Simulation summary

Within DFT (PBEsol), the (001) surface of Si2C (space group Fd-3m) (8.1 Å film) is found to have an electron work function of 4.02 eV. A (001)-oriented surface of AuAg₃ (space group Pmmn, no. 59) (10.0 Å thick layer) was studied in DFT (PBE), where its electron work function equals 4.59 eV. Within PBE+D3, a (101̄0)-oriented surface of GaAl (space group R3̄m, no. 166) (5.0 Å thick layer) is found to have an electron work function of 4.25 eV. The (110) surface of rock-salt TiC (space group Fm-3m) (9.1 Å film) was studied in DFT (PBE), where its electron work function equals 3.79 eV. Experiment gives it a work function of 3.7 eV ((110) face). A two-dimensional (2D) nanosheet of C was studied in PBE+rVV10L, where its electron work function equals 4.26 eV. A (110)-oriented surface of SrCaN (space group P2/m, no. 10) (6.3 Å thick layer) was studied in r2SCAN meta-GGA, where its electron work function equals 2.37 eV. Within DFT (PBE), a (112̄0)-oriented surface of TaAs (space group P6̄m2, no. 187) (10.1 Å thick layer) is found to have an electron work function of 4.22 eV. A two-dimensional (2D) nanosheet of WMoTe₄ was studied in DFT (PBE), where its electron work function equals 4.44 eV. Within DFT (PBE), the (100) surface of PdNiGeSi (space group Pmn21) (8.4 Å film) is found to have an electron work function of 4.58 eV. A (112̄0)-oriented surface of NbMoB₄ (space group P6/mmm, no. 191) (4.6 Å thick layer) was studied in DFT (PBE), where its electron work function equals 5.24 eV. Within DFT (PBEsol), a (112̄0)-oriented surface of WP (space group P6̄m2, no. 187) (8.0 Å thick layer) is found to have an electron work function of 4.74 eV. Within optB88-vdW, a (100)-oriented surface of orthorhombic PtSi (5.6 Å thick layer) is found to have an electron work function of 5.15 eV. In the lab, PtSi (Pnma) shows a work function of 5.4 eV (300 K). A (0001)-oriented surface of Fe₂PtNi₉ (space group P3̄m1, no. 164) (12.4 Å thick layer) was studied in DFT (PBE), where its electron work function equals 5.06 eV. Within DFT (PBE), a (100)-oriented surface of CoFe (space group C2/m, no. 12) (12.7 Å thick layer) is found to have an electron work function of 4.04 eV. Sb substituting for V in a sheet of VSe2 (under +1.6% of biaxial strain in its plane, 1 in 12) was studied in r2SCAN meta-GGA (remark: not the ground state; doubtful), where its electron work function equals 5.20 eV. A (110)-oriented surface of beta-Sn (space group I4₁/amd, no. 141) (6.2 Å thick layer) was studied in DFT (PBEsol), where its electron work function equals 4.16 eV. Experimentally, Sn (I41/amd) has a work function of 4.38 eV (clean surface in vacuum). Within AM05, the (111) surface of PdAl2 (space group Fm-3m) (17.2 Å film) is found to have an electron work function of 3.90 eV. A (100)-oriented surface of AgCuNiSn (space group Pmn2₁, no. 31) (8.9 Å thick layer) was studied in r2SCAN meta-GGA, where its electron work function equals 4.54 eV. A (110)-oriented surface of V₂HfSi (space group Fm3̄m, no. 225) (8.6 Å thick layer) was studied in DFT (PBE) (remark: doubtful), where its electron work function equals 2.87 eV. Within r2SCAN meta-GGA, a (100)-oriented surface of Te (space group Cmmm, no. 65) (9.0 Å thick layer) (remark: doubtful) is found to have an electron work function of 4.80 eV. In the lab, Te (A8, P3121) shows a work function of 4.76 eV (photoelectric). A (100) surface slab of CoAl (approximately 8 Å thick, indexed in the ordered unit cell, with Ga on the outermost Al sites) was studied in DFT (PBE), where its electron work function equals 4.42 eV. The (11-20) surface of Au3AgIn (space group P3m1) (6.9 Å film) was studied in r2SCAN meta-GGA, where its electron work function equals 4.60 eV. A (010)-oriented surface of Hf₄NbC₃N₂ (space group Imm2, no. 44) (6.8 Å thick layer) was studied in DFT (PBEsol), where its electron work function equals 3.08 eV. A (010)-oriented surface of IrTe₂ (space group C2/m, no. 12) (8.0 Å thick layer) was studied in RPBE, where its electron work function equals 4.67 eV. In the lab, IrTe2 (P-3m1) shows a work function of 5.3 eV (single crystal, (001) face, 298 K, photoemission secondary-electron edge).